Computed values

[DFT-HSE06] Sr2Ca2Sb2S (I4/mmm, tetragonal), cell parameters taken from Sr2Ca2Bi2S: minimum optical phonon frequency ω_min at the Γ point (imaginary modes negative) = 43.86 1/cm
[PET-MAD-S 1.6 (machine-learned potential)] Sr2AgO2I (R-3m, rhombohedral): volume per atom = 24.8 A^3/atom
[SevenNet-0 (machine-learned potential)] LaPtAs (P63/mmc, hexagonal): bulk modulus K = 97 GPa
[PET-OMat-S (machine-learned potential)] ZrTi2Mo (P4/mmm, tetragonal) (remark: doubtful: the cell is unstable against strain in DFT): bulk modulus K = 104 GPa
[r2SCAN+D3(BJ)] ZnAl2O4 spinel, -0.75% uniaxial strain parallel to [111] (remark: without LO-TO splitting): ω_max(Γ) = 793 1/cm [experimental value: unstrained ZnAl2O4 (Fd-3m): highest zone-centre phonon 758 cm⁻¹ (single crystal, Raman)]
[DFT-PBEsol] K4H2ClBr (P2/m, monoclinic), +3% (001) biaxial strain, out-of-plane dimension fixed: minimum optical phonon frequency ω_min at the Γ point (imaginary modes negative) = 52.27 1/cm
[DFT-r2SCAN] Ca4Ta2O9 (P63/m, hexagonal): harmonic average of the effective mass of holes over crystal directions = 2.994 m_e
[DFT (LDA)] Ni3AuIn8 (Pm-3m): volume per atom = 19.4 A^3/atom
[M06-SX] HfS (P63mc): theoretical min. direct gap = 0.578 eV
[DFT-PBEsol] Zr3Ti3C4 (C2, monoclinic): minimum optical phonon frequency ω_min at the Γ point (imaginary modes negative) = 157.5 1/cm, electron-phonon coupling strength λ = 0.436, electron mean free path λ (300 K) = 2.991 nm
[r2SCAN-L] Zr3TiBi2As2 (P3m1, trigonal), cell parameters taken from Zr3TiBi2P2: theoretical E_gap = 0.00 eV
[DFT-PBEsol] SrMg2InAl (I4mm, tetragonal): bulk modulus K = 40 GPa
[DFT (LDA)] Ti (P6/mmm): volume per atom = 15.9 A^3/atom [experimental value: Ti (P63/mmc): volume 17.66 Å³/atom (diffraction)]
[DFT-HSE06] YZrCu2Ga2 (P-6m2, hexagonal): bulk modulus K = 97 GPa
[DFT-HSE06] Cd2Hg2ZnSe5 (Cm, monoclinic), -1.5% isotropic strain within the (001) plane: theoretical min. direct gap = 0.822 eV, strain energy Es = 2.569 meV atom⁻¹, mean in-plane normal stress in the tension-positive convention = -0.983 GPa
[CHGNet 0.3.0 (machine-learned potential)] Na2Rh (Fm-3m, cubic) (remark: without LO-TO splitting): ω_max(Γ) = 163 1/cm
[DFT-PBEsol] MnP-type WP, +1.5% isotropic strain within the (001) plane: volume per atom = 14.5 A^3/atom [experimental value: unstrained WP (Pnma): volume 14.39 Å³/atom (diffraction)]
[DFT-HSE06] MgYZn2Pb (I-4m2, tetragonal): volume per atom = 21.9 A^3/atom
[DFT-HSE06] Nb2CSi (Pmn21, orthorhombic) (remark: doubtful: it includes the strain energy of another functional's geometry): formation energy from the elements = -0.49 eV/atom
[PET-OMAD-S (machine-learned potential)] HfOsIrAl (F-43m, cubic) (remark: without LO-TO splitting): ω_max(Γ) = 284 1/cm
[DFT-PBEsol] VHfCN (I-4m2, tetragonal): formation energy from the elements = -1.05 eV/atom
[DFT-HSE06] MnCo3 (R-3m): near-Fermi-level density of states (DOS, window half-width ≈ 0.2 eV) = 0.116 states/eV per atom, spin polarization ratio near the Fermi energy = 94.88 %, maximum spin magnetic moment on a single atom = 3.995 μB [experimental value: Co0.75Mn0.25 (alloy, Fm-3m): ordered moment 0.6 μB (for Co, average moment)]
[DFT-r2SCAN] KNa2H3F6 (C2/m, monoclinic): static relative permittivity = 5.6
[r2SCAN+SOC] Ta3Pd2 (I4/mmm, tetragonal): volume per atom = 16.7 A^3/atom
[DFT-PBEsol] SrZnO2 (P4/mmm, tetragonal) (remark: without LO-TO splitting): ω_max(Γ) = 483 1/cm
[PET-OMat-S (machine-learned potential)] SnSi2Ge3 (I-4m2, tetragonal): formation energy from the elements = 0.07 eV/atom
[DFT-PBEsol] dolomite CaMgC2O6 (R-3, rhombohedral) (remark: without LO-TO splitting): ω_max(Γ) = 1442 1/cm [experimental value: highest zone-centre phonon 1441 cm⁻¹ (295 K, Raman)]
[DFT-r2SCAN] MoSi2-type Ti2Pd (I4/mmm): theoretical E_gap = 0.00 eV
[PET-OMAD-S (machine-learned potential)] Ba3SrZn4In4 (Pm, monoclinic): GH = 17.95 GPa, Young's modulus (Voigt–Reuss–Hill average) = 45.58 GPa, highest Γ-point phonon frequency of the simulation cell = 141.6 1/cm, BaZnIn–SrZnIn mixing energy (C2/m endmembers as reference) = 5.570 meV atom⁻¹, νH = 0.270, longitudinal sound velocity vl (polycrystalline) = 3.034 km/s
[PET-OMat-S (machine-learned potential)] MnIn2 (P4/mmm, tetragonal): bulk modulus K = 135 GPa
[DFT-r2SCAN] ZnCd4SSe4 (Imm2, orthorhombic): a-axis length = 4.206 Å, unit cell dimension b = 4.229 Å, c-axis lattice parameter = 30.13 Å, density = 5.348 g/cc, average nearest-neighbor distance = 2.571 Å
[PET-OMat-S (machine-learned potential)] Al3Ga2NPAs3 (Cm): GH = 46.71 GPa, Young's modulus (Voigt–Reuss–Hill average) = 116.4 GPa, highest Γ-point phonon frequency of the simulation cell = 625.6 1/cm, Ga5NPAs3–Al5NPAs3 mixing energy (Cm endmembers as reference) = 40.21 meV atom⁻¹, νH = 0.246, Vickers hardness predicted by an empirical model = 7.054 GPa